{"compound": "SnS2", "system": "sheet", "method": "r2SCAN meta-GGA", "electron affinity (EA) [eV]": 5.13}
{"compound": "α-BiB3O6", "space_group": "C2", "method": "r2SCAN meta-GGA", "lattice constant a [Å]": 7.088, "lattice parameter b [Å]": 5.081, "length of lattice vector c [Å]": 6.546, "lab value": "a = 7.12, b = 4.995, c = 6.508 Å (four-circle X-ray diffraction, on the paper's own axes)"}
{"compound": "TiTaCo2Si2", "space_group": "Pmn21", "system": "(100) facet, 5.5 Å thick layer", "method": "DFT (PBE)", "work function [eV]": 4.52}
{"compound": "MnBi", "space_group": "P63/mmc", "system": "(11-20) facet, 6.3 Å thick layer", "method": "DFT-LDA", "remark": "doubtful: it includes the strain energy of another functional's geometry", "specific surface energy [J/m2]": 1.10}
{"compound": "MoVS4", "space_group": "P-6m2", "system": "Sb_V, substituted fraction x = 1/4", "method": "r2SCAN+D3(BJ)", "lattice constant a [Å]": 3.234, "length of lattice vector c [Å]": 12.14, "average distance from the dopant site to its 6 nearest neighbors [Å]": 2.504, "per-atom volume change ΔV/V_0 [%]": 3.903}
{"compound": "SrGaAl2As", "space_group": "P3m1", "method": "r2SCAN meta-GGA", "atomic volume [Å³ per atom]": 23.4}
{"compound": "LiIn2", "space_group": "P-3m1", "method": "DFT (PBE)", "lattice constant a [Å]": 3.332, "length of lattice vector c [Å]": 7.201, "mass density [g/cm^3]": 5.672, "avg. NN distance r_NN [Å]": 2.988, "shortest interatomic distance [Å]": 2.988}
{"compound": "BaPbH6", "space_group": "R-3m", "system": "(11-20) facet, 3.6 Å thick layer", "method": "DFT (PBEsol)", "specific surface energy [J/m2]": 0.30}